When gallium on the aluminum site (Ga_Al) in CuAlSSe [I2₁2₁2₁] (1 in 8) is calculated with r²SCAN, the lattice parameter a is 5.437 Å, the lattice constant b is 5.451 Å, the cell length c is 10.77 Å, the average of the 4 shortest interatomic distances from the doping site is 2.358 Å and the ΔV/V (per-atom volumes) is 0.156 %.
When Fe₁₁Ni₂Co₂Pt [Pmmm] (far pair) is calculated with GGA-PBEsol, the lattice parameter a is 5.633 Å, the lattice constant b is 5.759 Å, the cell length c is 5.644 Å and the shortest Ni–Ni distance is 4.918 Å.
When FePdNi₂B₂ [Fmm2] is calculated with r²SCAN, the lattice parameter a is 4.384 Å, the lattice constant b is 7.370 Å, the cell length c is 7.161 Å, the mass density is 8.649 g/cc, the mean NN distance is 2.172 Å and the mean separation ⟨d⟩ between iron and its 15 closest neighbors is 2.549 Å.
When SrLaTi₂O₆ [I-42m] is calculated with r²SCAN, the lattice parameter a is 5.520 Å and the cell length c is 7.906 Å.
We ran r²SCAN on Cd₂As₃I [C2/c] and found that its lattice parameter a is 8.525 Å, its lattice constant b is 9.679 Å, its cell length c is 8.052 Å and its interaxial angle β in the conventional cell is 100.5 degrees. As measured, Cd2As3I (C2/c) has a = 8.436, b = 9.594, c = 7.952 Å (diffraction structure refinement, on the paper's own axes).
When Hf2Ti2SSe7 [P3m1] is calculated with r²SCAN+D3(BJ), the lattice parameter a is 3.639 Å and the cell length c is 24.28 Å.
We ran r²SCAN on phosphorus on the boron site (P_B) in Co₂B [I4/mcm] (12.5% P) and found that its lattice parameter a is 4.962 Å, its cell length c is 4.310 Å, its average of the 10 shortest interatomic distances from the doping site is 2.203 Å and its ΔV/V (per-atom volumes) is 2.869 %.
When Mn₈Si [I4/mmm] is calculated with GGA-PBEsol, the lattice parameter a is 7.365 Å, the cell length c is 3.480 Å, the mass density is 8.226 g/cc, the mean NN distance is 2.377 Å and the minimum distance between any two atoms is 2.344 Å.